Simulation summary

rVV10 predicts that tetragonal WSrO₄ has a hole mass (harmonic mean over directions) of 2.429 m_e.

PET-OMat-S (machine-learned potential) gives hexagonal SnZnTi₄C₂ (space group No. 187) (remark: without LO-TO splitting) a top optical phonon of 622 cm⁻¹.

rev-vdW-DF2 predicts that orthorhombic Al₃B₅N₈ (space group No. 38) (remark: doubtful) has a hole mass (harmonic mean over directions) of 1.119 m_e.

PET-MAD-S 1.6+D3(BJ) (machine-learned potential) gives trigonal LiSbS₂ (space group No. 164) a shear modulus (Hill average) of 28.24 GPa, a Young's modulus (Hill average) of 70.79 GPa, an elastic constant C11 of 97.38 GPa, an elastic constant C12 of 31.02 GPa, an elastic constant C13 of 21.70 GPa and an elastic constant C33 of 88.21 GPa.

DFT-PBE gives a 2D sheet of B₂PN (+0.8% uniaxial strain along the shortest lattice vector) a lattice constant a of 2.856 Å, a lattice constant b of 5.044 Å, a mean distance to the nearest neighbour of 1.567 Å, a height between the outermost atoms of 0.000 Å, a shortest distance from N to its first shell of neighbours of 1.457 Å and a longest distance from N to its first shell of neighbours of 1.566 Å.

rev-vdW-DF2 predicts that Sb2O2Te (space group R3m) has a lattice constant a of 3.750 Å, a lattice constant c of 24.80 Å, a density of 6.648 g/cm³ and a mean distance to the nearest neighbour of 2.496 Å.

optB88-vdW predicts that a sheet of SbVC2 (+2.4% biaxial strain in its plane) (remark: doubtful) has an ionization potential of 5.8 eV.

revPBE gives fluorite-type Sn₂Pt (remark: without LO-TO splitting) a top optical phonon of 139 cm⁻¹.

DFT-HSE06 gives tetragonal Y₂O₂Se (space group No. 139) (6 GPa) a theoretical band gap of 3.3 eV.

DFT-PBE predicts that rock-salt BaS (space group No. 225) has a Poisson's ratio (Hill average) of 0.256, a longitudinal speed of sound in a polycrystal of 4.192 km/s, a transverse speed of sound in a polycrystal of 2.401 km/s and an elastic Debye temperature of 247.1 K.

PBEsol+D3(BJ) gives Mg3CTe (space group Pm-3m) a volume of 17 Å³ per atom.

DFT-PBEsol predicts that a 2D sheet of SiP (at the lattice parameters of GeP) has an ionization potential of 5.7 eV.

rev-vdW-DF2 gives orthorhombic InB₇N₈ (space group No. 35) (8 GPa) (remark: doubtful) a hole mass (harmonic mean over directions) of 0.717 m_e.

GFN1-xTB (tight binding) gives GeSi2N4 (space group Cc) (remark: doubtful) a hole mass (harmonic mean over directions) of 2.760 m_e.

PET-MAD-S 1.6 (machine-learned potential) gives hexagonal HgS (space group No. 186) ((0001) in-plane biaxial strain of +2.25%) (remark: without LO-TO splitting) a top optical phonon of 265 cm⁻¹. Measurements on unstrained HgS (cinnabar, P3121) find a highest zone-centre phonon of 347.6 cm⁻¹ (powder, Raman spectroscopy).

PET-MAD-S 1.6 (machine-learned potential) predicts that BiVO4 (space group Cmmm) has a bulk modulus of 157 GPa. In experiments on BiVO4 (C2/c), the bulk modulus is 150 GPa.

DFT-PBE gives ScGaO3 (space group R32) a mean electron mass of 0.45 electron masses.

DFT-PBE predicts that tetragonal MnSnSr₂O₆ (space group No. 123) (remark: not the ground state) has an energy of formation of -2.2 eV per atom.

DFT-HSE06 gives Hf2ZrTiO8 (space group P2/m) (+1.5% uniaxial strain along [001]) a theoretical smallest direct gap of 3.972 eV.

DFT-r2SCAN predicts that CaFeSi2O6 (space group C2/c) (spins ferromagnetic) has a largest spin moment on one atom of 3.662 μB.

DFT-r2SCAN gives tetragonal BiMnNa (space group No. 129) ((110) in-plane biaxial strain of +1.5%) a net moment of 0.0 μB per atom.

DFT-r2SCAN predicts that triclinic Mn₄Sb₂Sn₂O₁₃ (space group No. 1) has a net moment of 0.0 μB per atom.

DFT-PBEsol predicts that rock-salt NaBr (space group No. 225) (remark: without LO-TO splitting) has a top optical phonon of 137 cm⁻¹. In the lab, NaBr (Fm-3m) shows a highest zone-centre phonon of 135 cm⁻¹ (film, far-infrared transmission).

DFT-PBEsol gives cubic K₂TeBrF₆ (space group No. 225) (4 GPa) a density of states within about 0.2 eV of the Fermi level of 0.319 states/eV per atom.